Calculated properties

[DFT-PBE] C15 HfCo2, uniaxial strain ∥ [001]: +1%: volume = 13.7 Å³/atom; vs experiment: unstrained HfCo2 (Fd-3m): volume = 13.68 Å³/atom (diffraction)
[GFN1-xTB (tight binding)] Ti3MoSe8 (P-6m2) (remark: doubtful: it relaxed to a cell whose proportions differ from the given one's by over 8%): lowest optical phonon at the zone centre (negative if imaginary) = -33.58 cm⁻¹
[DFT-PBEsol] Pb6S5Se (P2/m): formation energy = -0.55 eV/atom
[r²SCAN+D3(BJ)] TaWSe2Te2 (P3m1): formation energy = -0.47 eV/atom